PtCoB2 in I-4m2, +0.5% biaxial strain in the (001) plane by CHGNet 0.3.0 (machine-learned potential) => strain energy per atom 0.206 meV atom⁻¹, average in-plane stress (tensile positive) 0.578 GPa
Al7Rh3TiW in P312 by PET-OMAD-S (machine-learned potential) (remark: without LO-TO splitting) => highest optical phonon frequency at Γ 375 1/cm
InGaN2 in Pmn21 by GFN1-xTB (tight binding) => average volume per atom 14.9 Å3/atom
HfCrCN in P4/mmm by PBEsol => B0 252 GPa
delafossite InCuO2 in R-3m, -3% biaxial strain in the (0001) plane, other dimensions held by PBEsol => min. optical phonon freq. at Γ (imag. as negative) 120.9 1/cm
Ca2NI in R-3m, -1% uniaxial strain along [11-20] by PBEsol => mean transverse normal strain 0.228 %
AlB2-type WB2 in P6/mmm by PBEsol => DOS within ~0.2 eV of EF 0.453 states/eV per atom, average electron speed at the Fermi level 7.450 10⁵ m/s, shear modulus (VRH average) 156.6 GPa, aggregate Young's modulus Y (VRH) 407.6 GPa, elastic stiffness coefficient c11 625.7 GPa, elastic stiffness coefficient c12 157.0 GPa
Ta2CSi in R-3m by PET-MAD-S 1.6 (machine-learned potential) => B0 207 GPa
Hf4Sr2PbBaO12 in I4/mmm, at 5 GPa by PBE => average volume per atom 14.1 Å3/atom
HfTe2 in P-3m1, at 2 GPa by PBE+D3(BJ) => (ρλ)_ab 20.75 10⁻¹⁶ Ω m², c-axis resistivity–mean free path product 64.16 10⁻¹⁶ Ω m²
Zn5MgSb4 in P-42m, at 4.5 GPa by PBE => lattice parameter a 6.166 Å, cell parameter along the c axis 6.384 Å, theoretical density 5.735 g/cm3, average nearest-neighbor distance 2.681 Å, shortest bond length from Zn to its first coordination sphere 2.649 Å, longest Zn–neighbour distance in the first coordination sphere 2.713 Å
SnZn4MgO6 in P3m1 by RPBE (remark: doubtful: the gap is so narrow that the bands may be crossed or inverted) => calculated energy band gap 0.12 eV
ReMoSe4 in P-6m2 by PBE => DOS within ~0.2 eV of EF 0.561 states/eV per atom
CSi3 in P-4m2 by GFN1-xTB (tight binding) => elastic stiffness coefficient c44 89.36 GPa, Hill-averaged Poisson ratio 0.278, empirical Vickers hardness estimate 10.16 GPa, isotropic aggregate VP 9.368 km/s, polycrystalline shear wave velocity 5.196 km/s, Debye temperature derived from elastic moduli 683.3 K
Ta3CB2 in Amm2 by optB88-vdW => heat of formation -0.36 eV atom⁻¹
MgZn3S4 in Pmc21 by PBEsol => energy relative to the ordered Pmn21 structure 0.613 meV atom⁻¹
Mo2WNbS8 in P3m1, +1% biaxial strain in the (0001) plane by GFN1-xTB (tight binding) => average volume per atom 17.4 Å3/atom
GaIn4P4As in Cm, -2% biaxial strain in the (001) plane by PBEsol => lattice parameter a 21.02 Å, b lattice parameter 4.036 Å, cell parameter along the c axis 5.937 Å, theoretical density 4.984 g/cm3, average nearest-neighbor distance 2.464 Å, shortest bond length from As to its first coordination sphere 2.582 Å
ZnHgCd2Se4 in Cm, +2% biaxial strain in the (001) plane by PBE => lattice parameter a 14.57 Å, b lattice parameter 4.388 Å, cell parameter along the c axis 7.338 Å, theoretical density 5.822 g/cm3, average nearest-neighbor distance 2.600 Å, shortest bond length from Hg to its first coordination sphere 2.722 Å
CrO3 in Ama2, -3.6% biaxial strain in the (001) plane by HSE06 => calculated energy band gap 3.27 eV; vs experiment: unstrained CrO3 (Ama2): optical gap 2.0 eV (crystalline)
AlGaNSb in P3m1 by PBEsol => average volume per atom 17.9 Å3/atom
Cu2NiCo in Pmm2, +1% uniaxial strain along [001] by PBE => lattice parameter a 2.483 Å, b lattice parameter 4.217 Å, cell parameter along the c axis 4.406 Å, theoretical density 8.810 g/cm3, average nearest-neighbor distance 2.483 Å, shortest bond length from Co to its first coordination sphere 2.483 Å
GaIn3Te2Se2 in P3m1 by r2SCAN => calculated energy band gap 0.40 eV
HgVSc in I4mm by PBEsol (remark: not the ground state) => average volume per atom 18.2 Å3/atom
WN in P6_3/mmc by PBEsol (remark: doubtful: it includes the strain energy of another functional's geometry) => heat of formation -0.39 eV atom⁻¹; vs experiment: WN (phase not stated): formation enthalpy -24 kJ/mol
SnTiSr2O6 in Pmm2, on the lattice of Ba2TiSnO6 by optB86b-vdW (remark: doubtful) => hole eff. mass (directional harmonic avg.) 1.202 m₀
ZnMgO2 in P3m1, +1% biaxial strain in the (0001) plane by PBE0@PBE => calculated Eg^dir 4.188 eV; vs experiment: ZnMgO2 (alloy, P63mc): band gap 4.5 eV (film)
CdKCl3 in Pm-3m by GW (G0W0 from LDA) => calculated energy band gap 3.77 eV
α-cristobalite SiO2 by HSE06@PBE => calculated Eg^dir 7.373 eV; vs experiment: SiO2 (P42/mnm): optical gap 8.75 eV (single crystal, 290 K, optical absorption threshold)
BiPdLaSb in P4/nmm by MACE-MPA-0 (machine-learned potential) => elastic stiffness coefficient c11 102.9 GPa, elastic stiffness coefficient c12 50.04 GPa, elastic stiffness coefficient c13 43.74 GPa, elastic stiffness coefficient c33 78.30 GPa, elastic stiffness coefficient c44 -6.05 GPa
AlB3N4 in Imm2, at 1.5 GPa by PBE+D3(BJ) => longest B–neighbour distance in the first coordination sphere 1.566 Å, volume change -4.376 %
ZnCdPBr in R3m by rev-vdW-DF2 => theoretical density 5.326 g/cm3, average nearest-neighbor distance 2.608 Å, lattice parameter a 3.937 Å, cell parameter along the c axis 20.11 Å, average distance from the Cd site to its 9 nearest neighbors 2.987 Å